1. NaCl: HSE06@PBE calculated electronic band gap 6.5 eV; vs lab value: band gap = 8.6 eV (NaCl structure)
2. Li2O [Fm-3m, cubic], under biaxial strain of +2.4% in the (111) plane, other dimensions fixed: GW (G0W0 from PBEsol) calculated electronic band gap 7.2 eV; vs lab value: unstrained Li2O (Fm-3m): optical gap = 6.6 eV (optical absorption)
3. alpha-Zr [P63/mmc], at 3 GPa: GGA-PBEsol calculated electronic band gap 0.0 eV; vs lab value: Zr (P63/mmc) at ambient pressure: band gap = 0 eV (a metal, no gap)
4. Mg3Sb2 [P-3m1, trigonal]: PBE0@PBE calculated electronic band gap 1.2 eV; vs lab value: band gap = 0.82 eV (0 K)